Zn2C in P42/mnm, (001) surface, 8.2 Å film | PET-MAD-S 1.6 (machine-learned potential) | surface energy: 1.58 J/m2
As1 Nb4 P5 Ta2 in #44, zirconium dopant on a niobium site (site 4 of 4), 12.5% Zr | r²SCAN | lattice constant a: 3.367 Å | lattice constant b: 3.361 Å | lattice constant c: 34.73 Å | mean distance from the doped site to its 6 nearest neighbours: 2.594 Å | change in volume per atom: 1.353 %
anhydrite (calcium sulphate) | r²SCAN | volume: 12.7 Å³/atom [experimental value: volume = 12.72 Å³/atom (diffraction)]
orthorhombic germanium monoselenide, freestanding sheet, 1 layer | rev-vdW-DF2 | electron affinity: 3.54 eV [experimental value: GeSe (Pnma): electron affinity = 4.27 eV (ionisation energy less the band gap)]
Al1 As1 In2 P2(010) in #8, 8.2 Å film | GGA-PBEsol | ionization potential: 5.29 eV
B4 Cu1 Ir4 Pd2 Zn1 in #1 | GGA-PBE | calculated band gap: 0.00 eV
In2 S1 Se1 in #164, freestanding sheet, 4 layers | PBE+D3(BJ) | ionization potential: 5.56 eV
Zr₂CSn MAX phase in #194, boron dopant on a carbon site, 1 in 8 | GGA-PBE (remark: doubtful) | substitution energy: 0.77 eV
Ba4 Pb3 S8 Sn1 in #1 | PET-OMat-S (machine-learned potential) | shear modulus (Hill average): 14.44 GPa | Young's modulus (Hill average): 36.88 GPa | highest zone-centre vibration of the computed cell: 239.7 cm⁻¹ | energy of mixing from BaSnS2 and BaPbS2 in the P21/c structure: 1.911 meV/atom | Poisson's ratio (Hill average): 0.277 | longitudinal speed of sound in a polycrystal: 3.046 km/s
Ag2 Na1 P2 Sc1 in #189 | PET-MAD-S 1.6 (machine-learned potential) | formation energy: -0.65 eV/atom
TiTaAlC in P63mc, (11-20) surface, 7.7 Å film | r²SCAN | surface energy: 2.86 J/m2
In2GaN3 in Cm | r2SCAN+D3(BJ)-ATM | elastic Debye temperature: 443.8 K
Ge1 Se1 Sn1 Te1 in #8 | r²SCAN | electron effective mass: 0.18 m_e
pyrite-type osmium disulfide in #205, tantalum dopant on an osmium site, 25% Ta | GGA-PBE | lattice constant a: 5.776 Å | mean distance from the doped site to its 6 nearest neighbours: 2.449 Å | change in volume per atom: 6.243 %
dicopper oxide(111) in #224, 7.3 Å film | HSE03 | calculated smallest direct gap: 1.713 eV [experimental value: bulk Cu2O (cuprite, Pn-3m): band gap = 2.1 eV]
Al5 Cu1(100) in #65, 7.9 Å film | GGA-PBEsol | density of states within about 0.2 eV of the Fermi level: 0.407 states/eV per atom
o-hafnium dioxide(100) in #29, 10.4 Å film | GGA-PBEsol | calculated smallest direct gap: 4.181 eV [experimental value: bulk HfO2 (phase not stated): smallest direct gap = 5.9 eV]
LiAgCl2 in R3m, (11-20) surface, 4.0 Å film | GGA-PBEsol | mean distance to the nearest neighbour: 2.369 Å | distance between the film's outermost nuclei: 1.937 Å | shortest distance between two atoms: 2.363 Å
LiBiSeTe in Pmn21, (100) surface, 4.5 Å film | optB88-vdW | ionization potential: 4.98 eV
BaGa4Sn in P3m1 | r²SCAN (remark: doubtful) | energy of mixing from BaSn5 and BaGa5 in the P6/mmm structure: 23.61 meV/atom
Pb1 Te2 Zn1 in #186 | PET-OMat-S+D3(BJ) (machine-learned potential) | formation energy: -0.18 eV/atom
N1 Nb1 Ta1(100) in #129, 4.7 Å film | GGA-PBEsol | density of states within about 0.2 eV of the Fermi level: 0.808 states/eV per atom
Al2 Ni1 Pt1(100) in #139, 4.1 Å film | r²SCAN | mean distance to the nearest neighbour: 2.483 Å | distance between the film's outermost nuclei: 2.147 Å | shortest distance between two atoms: 2.436 Å
yttrium scandate in #161, neutral antisite yttrium on the scandium sublattice, 30-atom cell | GGA-PBEsol | mean outward shift of the defect site's first shell of neighbours: 0.100 Å | largest shift of a host atom: 0.138 Å
B1 scandium phosphide(110), 9.3 Å film | GGA-PBEsol | mean distance to the nearest neighbour: 2.584 Å | distance between the film's outermost nuclei: 7.691 Å | shortest distance between two atoms: 2.514 Å
lanthanum(III) oxide in #12, nitrogen dopant on an oxygen site (4-fold site), under -2.4% of biaxial strain in the (10-10) plane, 1 in 24 | MACE-MPA-0 (machine-learned potential) | substitution energy: 4.77 eV
Cd2 S1 Se2 Zn1 in #8, neutral zinc-site vacancy, 30-atom cell | GGA-PBE | calculated widest gap near the Fermi level: 0.941 eV | calculated gap between filled and empty levels: 0.000 eV
Co in Fd-3m | GGA-PBE | lattice constant a: 6.502 Å | density: 8.543 g/cm³ | mean distance to the nearest neighbour: 2.431 Å | shortest distance between two atoms: 2.299 Å [experimental value: Co (α, hexagonal, P63/mmc): density = 8.85 g/cm³ (293 K)]
hafnium titanate(100) in #119, 3.9 Å film | GGA-PBEsol | electron affinity: 3.50 eV
Cu1 In1 S1 Se1(112̄0) in #156, 4.0 Å film | GGA-PBE | surface energy: 0.20 J/m2
L10 PtFe(110) in #123, 9.5 Å film | GGA-PBEsol | calculated band gap: 0.00 eV
alpha-stannous oxide in #129, freestanding sheet, 3 layers | PBE+D3(BJ) | ionization potential: 4.27 eV [experimental value: SnO (P4/nmm): ionisation energy = 4.65 eV (film, p-type, measured in air, photoelectron spectroscopy in air)]